With PBEsol, we obtain for cubic BaSrAgSb (space group F-43m) (remark: doubtful: the gap is so narrow that the bands may be crossed or inverted) a computed band gap of 0.1 eV.
Calculations on monoclinic P2OS2 (space group C2/m) with LDA yield an average electron effective mass of 0.41 m_0.
Calculations on cubic TiCo4Pt (space group F-43m) (-1.5% biaxial strain in the (111) plane, other dimensions held) with HSE06 yield a computed band gap of 0.0 eV.
Calculations on tetragonal Zr5Al3 (space group I4/mcm) (-2.25% uniaxial strain along [001], other dimensions held) with BEEF-vdW (remark: doubtful: the average over energy may be far from the value at the Fermi level itself, and can even change the other way) yield a mean density of states in a window of roughly ±0.4 eV centred on E_F of 1.104 states/eV per atom.
Calculations on rhombohedral Sc8Sn4TeSe3 (space group R-3m) with r2SCAN+SOC yield an atomic volume of 24 A^3/atom.
With HSE06, we obtain for hexagonal Ti6IrS2 (space group P-62m) (remark: doubtful: it includes the strain energy of another functional's geometry) an E_f of -0.9 eV per atom.
With rev-vdW-DF2, we obtain for trigonal H2Ca2O3 (space group P-3m1) an average electron effective mass of 0.52 m_0.
Calculations on CsCl-type MnPd (+2.4% biaxial strain in the (001) plane) with WC (remark: not the ground state) yield a magnetization M of 2.2 μB per atom.
With rVV10, we obtain for triclinic C11H17NO3 (space group P1) (remark: doubtful: the cell isn't fully relaxed) a computed min. direct gap of 4.239 eV.
With PBEsol, we obtain for monoclinic K2AlGaSe4 (space group C2) (C2 order with 100% unlike pairs) an atomic volume of 29 A^3/atom.
With r2SCAN+D4, we obtain for tetragonal CsCuO (space group I4/mmm) a computed min. direct gap of 1.283 eV.
Calculations on tetragonal LuAuAg (space group I4mm) with MACE-MPA-0 (machine-learned potential) yield an E_f of -0.7 eV per atom.
Calculations on rhombohedral YOF (space group R-3m) (on the lattice of BiOF) with DD-r2SCANH yield a computed band gap of 7.5 eV.
Calculations on Mg2Hg3Te5 (space group I-4m2) with PET-MAD-S 1.6 (machine-learned potential) yield a wavenumber of the lowest-lying optical phonon at the Brillouin zone centre (negative if imaginary) of 16.04 cm⁻¹.
With LDA, we obtain for SrPdSb2O6 (space group R3) a harmonic mean of the directional hole effective masses of 4.454 m_0.
With GW (G₀W₀@r2SCAN), we obtain for β-InSe (at 1 GPa) a computed min. direct gap of 1.438 eV. Measurements on InSe (P63/mmc) at ambient pressure find a band gap of 1.34 eV (single crystal, 17 K, optical absorption edge).
With GFN1-xTB (tight binding), we obtain for InAl4P4N (space group Imm2) an elastic-constant Debye temperature T_D of 402.5 K.
Calculations on thortveitite-type In2Ge2O7 (space group C2/m) (+1.5% shear strain between [001] and [010]) with r2SCAN-L yield a computed min. direct gap of 2.231 eV. Experiment gives unstrained In2Ge2O7 (C2/m) a band gap of 4.43 eV.
Calculations on monoclinic Sn2GeSe3 (space group C2/m) (C2/m order) with MS1 (remark: doubtful: it includes the strain energy of another functional's geometry) yield an E_f of -0.3 eV per atom.
Calculations on Rh2O3(II)-type Al2O3 with MACE-MPA-0 (machine-learned potential) yield an atomic volume of 9 A^3/atom. In the lab, Al2O3 (R-3c) shows a volume of 8.50 Å³/atom (diffraction).
With HSE06, we obtain for Ta2MoSiC4 (space group P3m1) (remark: doubtful: it includes the strain energy of another functional's geometry) an E_f of 0.2 eV per atom.
Calculations on Ba2NiP2 (space group I4/mmm) (at 2 GPa) with r²SCAN yield an atomic volume of 30 A^3/atom.
With TM, we obtain for C2H12Ga2N2 (space group P21/c) (at 4 GPa) an average electron effective mass of 1.33 m_0.
Calculations on orthorhombic CoPt5 (space group Cmmm) with LDA yield a magnetization M of 0.5 μB per atom.